1. (112̄0)-oriented RuCoNiGe₆ surface (space group P3m1), thickness t = 4.1 Å: DFT (PBE) computed bandgap 0.0 eV
2. ordered In₀.₅Ga₀.₅As₀.₅Sb₀.₅ (space group R3m), substitutional Pb on the In site (PbIn), substitution level 1/7: DFT (PBE) (remark: doubtful) density of states N(E) averaged over approximately EF ± 0.4 eV 0.165 states/eV per atom
3. (010)-oriented ordered Sn₀.₂₅Si₀.₂₅Ge₀.₅ surface (space group Fmm2), H-capped slab of thickness 4.9 Å: PET-MAD-S 1.6 (machine-learned potential) surface formation energy with respect to the bulk and H₂ molecules 0.523 J/m2
4. 3R-MoSSe (space group R3m), 2D sheet, 1-layer: PBE+D3(BJ) cleaving energy 0.6 J/m2
5. (010)-oriented Ti₃CoPd₂Ge₃ surface (space group Amm2), thickness t = 22.9 Å: WC (remark: doubtful: it includes the strain energy of another functional's geometry) γ_surf 2.2 J/m2
6. (112̄0)-oriented CoAuIn₄ surface (space group R3̄m), thickness t = 9.1 Å: MACE-MPA-0 (machine-learned potential) γ_surf 0.7 J/m2
7. antiperovskite La3InN (space group Pm-3m): r²SCAN+rVV10 mean atomic volume 27 Å3/atom [lab value: volume 26.96 Å³/atom (diffraction)]
8. RhCo₂ (space group P3̄m1): DFT (PBE) bulk modulus B 215 GPa
9. ReAg₂Cl₆ (space group R3̄), 2D sheet, 2-layer: DFT (PBE) conduction band minimum below the vacuum level 5.3 eV
10. NaCrSe₂ (space group R3̄m): HSEsol computed bandgap 1.3 eV
11. gold(I) iodide (space group P4₂/ncm), 2D sheet, 3-layer: PET-OMAD-S+D3(BJ) (machine-learned potential) cleaving energy 0.6 J/m2
12. ordered Hf₀.₅Zr₀.₅S₂ (space group P3̄m1), neutral Hf vacancy (VHf), (0001) biaxial strain ε = +1.5%, 24-atom cell, relative to the pure elements: r²SCAN+rVV10 (remark: doubtful: it includes the strain energy of another functional's geometry) formation energy 8.0 eV
13. (101)-oriented RbFe₂As₂ surface (space group I4/mmm), thickness t = 10.7 Å: MACE-MPA-0 (machine-learned potential) γ_surf 0.7 J/m2
14. FeNiB₂ (space group Pmc2₁): DFT-LDA (remark: doubtful: it includes the strain energy of another functional's geometry) ΔHf -0.5 eV atom⁻¹
15. zirconia (space group Pca2₁): DFT (PBE) mean atomic volume 12 Å3/atom [lab value: volume 11.28 Å³/atom (diffraction)]
16. vanadium nitride (space group F4̄3m): DFT (PBEsol) (remark: doubtful: it includes the strain energy of another functional's geometry) ΔHf -1.0 eV atom⁻¹ [lab value: VN (Fm-3m): formation enthalpy -217.5 kJ/mol (298 K)]
17. GeSi₂N₄ (space group P2₁/m), neutral Ge vacancy (VGe), relative to the pure elements, supercell of 28 atoms: DFT-LDA formation energy 9.9 eV
18. wurtzite magnesium telluride (space group P6₃mc), substitutional Sb on the Te site (SbTe), substitution level 1/18: DFT (PBE) net magnetic moment of the simulation cell (spin only) 1 μB, maximum spin magnetic moment on a single atom 0.482 μB
19. tungsten sulfoselenide (space group C2/m), 2D sheet, 1-layer: PBE+D3(BJ) ionisation energy 5.3 eV
20. (100)-oriented Al₅NP₄ surface (space group Imm2), thickness t = 3.7 Å: HSE06@PBE computed Eg (direct) 3.290 eV
21. Au5CuSn6 (space group P-3m1): DFT (PBE) density of states N(E) averaged over approximately EF ± 0.4 eV 0.335 states/eV per atom
22. NbTi₃C₄ (space group Pmmm), substitutional B on the C site (BC) (site 2 of 3), B doping level: 12.5%: DFT (PBEsol) density of states N(E) averaged over approximately EF ± 0.4 eV 0.225 states/eV per atom
23. ZrPtSe₄, 2D sheet: DFT (PBE) conduction band minimum below the vacuum level 4.8 eV
24. LaYRu6B4 (space group P6/mmm): DFT (PBE) ΔHf -0.4 eV atom⁻¹